When ZrSnO4 (Cmmm) is calculated with EV93, the relative permittivity εr (electronic contribution, averaged over directions) is 4.454 and the static refractive index n(0) averaged over directions is 2.111. We ran optB86b-vdW on Ti2Ir2NiCuAl2 (P-4m2) and found that its average volume per atom is 13.8 Å3/atom. When Ga4AlBN6 (R3) (external pressure of 8 GPa) is calculated with HSE06 hybrid DFT, the (V − V0)/V0 is -3.344 %. We ran r2SCAN meta-GGA on SrPtAs (Fdd2) and found that its average volume per atom is 23.2 Å3/atom. We ran r2SCAN+D3(BJ)-ATM on Ca2CdWO6 (R3) and found that its static k value is 17.2. We ran r2SCAN meta-GGA on SeO2 (P212121) (remark: doubtful: two programs disagree under PBEsol) and found that its b-axis length is 5.142 angstrom and its average distance from the Se site to its 4 nearest neighbors is 1.979 angstrom. When CaBe2As2 (P-3m1) is calculated with DFT (PBEsol), the Voigt–Reuss–Hill shear modulus is 48.70 GPa, the Young's modulus (Voigt–Reuss–Hill average) is 120.1 GPa, the elastic stiffness coefficient c11 is 162.5 GPa, the elastic stiffness coefficient c12 is 32.34 GPa and the elastic stiffness coefficient c13 is 34.58 GPa. We ran PET-MAD-S 1.6 (machine-learned potential) on InGa3N4 (P3m1) and found that its formation energy from the elements is -0.48 eV atom⁻¹. When IBr (P21/c) (external pressure of 1 GPa) is calculated with HSE06+D3(BJ) (remark: doubtful: it relaxed to a cell whose proportions differ from the given one's by over 8%), the calculated band gap is 2.57 eV. When Rb2KTeH (P4/mmm) (+3% strain applied along the [100] axis) is calculated with SG4, the strain energy is 2.644 meV per atom and the σ (uniaxial, tension positive) is 0.864 GPa. When Cs2RbIrO6 (Fm-3m) is calculated with MACE-MPA-0+D3(BJ) (machine-learned potential), the average volume per atom is 19.8 Å3/atom. When NaSnBr3 (Cmc21) is calculated with r2SCAN+rVV10, the average volume per atom is 31.6 Å3/atom. We ran evGW0@PBEsol on BeCd3Te4 (I-42m) and found that its calculated band gap is 1.98 eV. When Hf2Nb2In (I4/mmm) is calculated with DFT (PBEsol), the electrical resistivity at 300 K is 30.7 uOhm cm. We ran DFT-LDA on Lu3As2S (P-3m1) and found that its N(E) within ~0.2 eV of EF is 0.230 states/eV per atom. We ran LAK on HfNi2Cu (I4/mmm) and found that its N(E) within ~0.2 eV of EF is 0.392 states/eV per atom and its avg. Fermi velocity vF is 4.807 10⁵ m/s. When LaEr2In (P4/mmm) is calculated with LDA (VWN) (remark: doubtful), the N(E) within ~0.2 eV of EF is 6.086 states/eV per atom and the avg. Fermi velocity vF is 0.515 10⁵ m/s. When α-Zn2V2O7 (C2/c) (shear strain of +1.5% between the [010] and [100] directions) is calculated with DFT (PBEsol), the static k value is 9.9. In experiments on unstrained Zn2V2O7 (C2/c), the static permittivity is 9.67 (polycrystal, microwave dielectric measurement). We ran r2SCAN meta-GGA on AgGa3As2Te2 (P-4m2) (remark: without LO-TO splitting) and found that its highest-frequency Γ mode without LO–TO splitting is 258 1/cm. When WTi3C4 (Amm2) is calculated with HSE06 hybrid DFT, the average volume per atom is 12.8 Å3/atom. When Be2Pb2PAs3 (C2) is calculated with HSE06 hybrid DFT, the mean bond length at the Pb site for 4-fold coordination is 2.673 angstrom. We ran WC on SrIn4Bi2 (C2/m) and found that its N(E) within ~0.2 eV of EF is 0.513 states/eV per atom. When Zn2GeO4 (I-42m) is calculated with DD-r2SCANH, the calculated band gap is 5.50 eV. In experiments on Zn2GeO4 (R-3), the band gap is 4.4 eV (powder, diffuse reflectance). When HgScAu2Si2 (P-6m2) is calculated with PET-OMAD-S (machine-learned potential), the lowest ω_opt(Γ) (< 0 if imaginary) is 68.11 1/cm.